Calculated properties

At the LDA level, C16H8N2 (space group P-1) shows a conduction-band effective mass of 2.27 m₀.
According to PBEsol, Li2BaCrO4 (space group I-42m) has a conduction-band effective mass of 1.33 m₀.
At the r²SCAN+rVV10 level, MgZn2Cl6 (space group C2/m) shows a conduction-band effective mass of 0.45 m₀.
According to PBEsol, ScGaB₂O₆ (space group #148) has a conduction-band effective mass of 1.65 m₀.
According to rSCAN, NaLuTe₂ (space group #166) has a conduction-band effective mass of 0.44 m₀.
At the TASK level, Ga₂BPAs₂ (space group #44) (+1% biaxial strain in the (001) plane) shows a conduction-band effective mass of 0.29 m₀.
At the r²SCAN level, LaTiNO₂ (space group #24) shows a conduction-band effective mass of 1.14 m₀.
Experimentally, unstrained Bi2O2Se (I4/mmm) has an electron mass of 0.13 m_e (in the basal plane, Shubnikov-de Haas oscillations). At the PBEsol level, Bi₂O₂Se (space group #139) (+1.5% uniaxial strain along [100]) (remark: doubtful: the gap is so narrow that the bands may be inverted) shows a conduction-band effective mass of 0.16 m₀.
At the HSE06 level, Be₃Cd₃SeTe₅ (space group #156) shows a conduction-band effective mass of 0.18 m₀.
At the GLLB-SC level, n-butane (C₄H₁₀) shows a conduction-band effective mass of 2.14 m₀.
At the GLLB-SC level, wurtzite-derived orthorhombic ZnSnN₂ (space group #33) shows a conduction-band effective mass of 0.08 m₀.
According to rSCAN, AlPSiS (space group #156) has a conduction-band effective mass of 0.56 m₀.